First-principles data

- BiAuO<sub>2</sub> (space group P2<sub>1</sub>/m, no. 11): r²SCAN (remark: without LO-TO splitting) highest zone-center phonon 611 cm-1
- Nb<sub>7</sub>B<sub>4</sub>C<sub>4</sub>(001) surface (space group Immm, no. 71): r²SCAN (remark: on (001), O next to Nb, H to C) energy of H2O's fragments side by side in r2SCAN -0.25 eV
- Cu<sub>9</sub>Al<sub>27</sub>As<sub>18</sub>Se<sub>17</sub>S(100) surface (space group Pmm2, no. 25): r²SCAN surface energy 0.74 J/m2
- SbTe2Se6 (space group C2/m): r²SCAN+rVV10 density 5.72 g/cm³, energy above competing phases 35 meV/atom, cohesive energy 2.71 eV/atom, states at Fermi level 0.29 per eV per atom
- RaLaAuS3 (space group Cmcm): HSE calculated band gap 2.60 eV
- GeAs<sub>2</sub>Se<sub>4</sub> (space group R-3m, no. 166), start: r²SCAN: GW (G₀W₀@r²SCAN) calculated band gap 0.75 eV
- BiNiO(AsO<sub>4</sub>) (space group P-1, no. 2), (1-11) surface: r²SCAN+U+rVV10 semilocal ionisation energy 7.16 eV, semilocal electron affinity 3.62 eV
- Bi<sub>14</sub>MoO<sub>24</sub> (space group P1, no. 1): r²SCAN formation energy -1.39 eV/atom
- KBaVS<sub>4</sub>(001) surface (space group Pnma, no. 62): r²SCAN+rVV10 ionization potential 4.80 eV
- SmTaO4 (space group P2/c): HSE (remark: 4f levels left out) calculated least direct gap 6.04 eV [expt.: SmTaO4 (C2/c): optical gap 3.68 eV (diffuse reflectance)]
- calcium copper titanate (space group Im-3, no. 204): GGA-PBEsol shear modulus 113 GPa, Young's modulus 291 GPa [expt.: Young's modulus 256 GPa (powder, instrumented indentation)]
- ZnBeGe<sub>2</sub>N<sub>4</sub> (space group Pc, no. 7): r²SCAN+rVV10 volume 10.2 Å³/atom
- PrTh(0001) surface (space group R-3m, no. 166): r²SCAN work function 3.39 eV
- ZrVGe(001) surface (space group I4/mmm, no. 139): the study of adsorption in HSE06+D4 (starting from r²SCAN's structures) adsorption energy of H by HSE06+D4 -0.68 eV, adsorption energy of OH by HSE06+D4 -1.88 eV, adsorption energy of H less that of OH by HSE06+D4 1.20 eV
- Cd<sub>2</sub>TeS (space group Pmc2<sub>1</sub>, no. 26): r²SCAN+rVV10 magnetic moment 0.00 μB/atom
- BaLa3Se4 (space group P63/mmc), (10-16) surface: r²SCAN+rVV10 work function 2.66 eV